Computed values

Calculations on the Al2AuTi(101) surface (space group P4/mmm, tetragonal) with r2SCAN+rVV10 yield a γ_surf of 2.02 J/m2. Calculations on Al2HgTe4 (space group I-4, tetragonal) with DFT (r2SCAN) yield a formation energy from the elements of -0.48 eV per atom. Calculations on the (101) surface of KPtIn3 (space group Pnma) with RPBE (remark: relaxed again to a volume 12% larger than its try's) yield a hydrogen adsorption energy calculated with the RPBE functional of -0.13 eV. With DFT (r2SCAN), we obtain for the Co4Fe7Ga(010) surface (space group Cmmm, orthorhombic) a γ_surf of 2.49 J/m2. With r2SCAN+rVV10, for its lowest face, we obtain for Dy2NiSi2 (space group C2/m, monoclinic) a surface energy of 1.21 J/m2 and a workfunction ϕ of 2.85 eV. Calculations on C2Nb2Ti (space group C2/c, monoclinic) with DFT (r2SCAN) yield a shear modulus μ of 100 GPa and an elastic modulus of 259 GPa. With hybrid DFT (HSE06), we obtain for enargite AsCu3S4 a magnetization M of 0.00 Bohr magnetons per atom. With DFT (r2SCAN), we obtain for Ga3Sr2Zn5 (space group P4mm, tetragonal) a shear modulus μ of 36 GPa and an elastic modulus of 89 GPa. With r2SCAN, against HSE06's band edges, we obtain for a mercury atom occupying an iridium lattice site (HgIr) in Ir3Si5 (space group P21/c, monoclinic) a donor ionisation energy (EC − ED) of 0.19 eV, an acceptor ionization energy of 1.30 eV and a trap depth of the deepest defect level, relative to the nearest band edge of 0.56 eV. Calculations on the (111) surface of Nb15OsB16 (space group Cmm2) with DFT (r2SCAN) yield a γ_surf of 3.29 J/m2. With DFT (r2SCAN), we obtain for Pt16O31 (space group Cm) (no spin) a cell volume per atom of 10.9 Å³ per atom. With DFT (r2SCAN), we obtain for the Ga3Hf3Nb2(11-22) surface (space group P63/mcm, hexagonal) a γ_surf of 2.22 J/m2. With DFT (r2SCAN), we obtain for interstitial Cl in MgZr3O (space group Cmcm) an Eb of one added Cl atom of 0.78 eV, a volume change on inserting one Cl atom of 17.4 Å^3 and a total magnetic moment of the cell with one extra Cl atom relative to the pristine cell of 0.00 Bohr magnetons. With hybrid DFT (HSE06), we obtain for RuSSb (space group P21/c, monoclinic) a dS/dΩ of the strongest Raman line with ω > 50 cm⁻¹ (HSE06) of 3881.4 10⁻⁹ per cm and steradian, a sum of HSE06 scattering efficiencies of all Raman peaks above 50 cm⁻¹ excluding longitudinal optical phonons of 15841.1 10⁻⁹ per cm and steradian, an area of the dominant Raman line normalised to that of the whole spectrum, from the HSE06 hybrid functional of 25 % and a highest zone-centre vibrational wavenumber from HSE06, excluding the LO shift of 429 cm^-1. Calculations on PbS3 (space group P21/m, monoclinic) with r2SCAN+rVV10 yield a cell volume per atom of 25.4 Å³ per atom. With DFT (r2SCAN), we obtain for the Hf3O8Zr(11-2) surface (space group P-1, triclinic) a valence band maximum below the vacuum level of 6.85 eV. With DD-r2SCANH with spin-orbit coupling, we obtain for CdZn4S5 (space group P3m1) a computed band gap of 3.09 eV. Measurements on CdZn4S5 (alloy, F-43m) find a band gap of 3.25 eV (film, 190 nm, optical absorption). Calculations on tetradymite-type Sb2SeTe2 (space group R-3m, rhombohedral) with r2SCAN+rVV10 yield a shear modulus μ of 20 GPa and an elastic modulus of 49 GPa. Calculations on K2(ClO4)Cl (space group P4/nmm) with DFT (r2SCAN) yield a cell volume per atom of 22.6 Å³ per atom. Measurements on K2(ClO4)Cl (Cmcm) find a volume of 18.07 Å³/atom (293 K, diffraction). Calculations on Y3Fe5O12 (space group Ia-3d) with r2SCAN+U yield a maximum local magnetic moment of 3.98 Bohr magnetons, a magnetisation μ0M of 0.24 T and an energy gain of the FM state over the most stable alternative spin configuration of -191 meV per magnetic atom. Experimentally, it has an ordered moment of 3.75 μB (garnet, for Fe, octahedral (a) site, polarized neutron diffraction) and a saturation magnetisation of 0.178 T (garnet, polycrystal, fully dense). Calculations on CaSe8Zr4 (space group R-3m, rhombohedral) with DFT (r2SCAN) yield a crystal density of 4.99 g/cc, a formation energy ΔEcp relative to the most competing phases of -2 meV/atom, a cohesive energy Ec of 5.17 eV per atom and a DOS at the Fermi level of 0.36 per eV per atom. With band alignment (HSE06, as a correction to r2SCAN+rVV10), we obtain for the (001) surface of Pb3Ti2O7 (space group I4/mmm) (remark: the crystal distorts in a learned potential) a CBM energy above the H⁺/H₂ level at pH 7 (HSE06) of 1.59 eV, an OER driving force of photogenerated holes at pH 7 from HSE06 of -0.21 eV and a lesser of the H₂ and O₂ evolution margins in neutral water at the lowest-energy facet with the HSE06 hybrid functional of -0.21 eV. With DFT (r2SCAN), we obtain for an interstitial helium atom (He_{i}) in La2MgO6V (space group R-3, rhombohedral) a total magnetic moment of the cell with one extra He atom relative to the pristine cell of 0.00 Bohr magnetons. Calculations on tetragonal chalcocite (copper(I) sulfide) with hybrid DFT (HSE06) yield a computed minimum direct band gap of 1.90 eV. Measurements on Cu2S (γ) find a smallest direct gap of 1.83 eV (film, 300 K, transmission and reflection).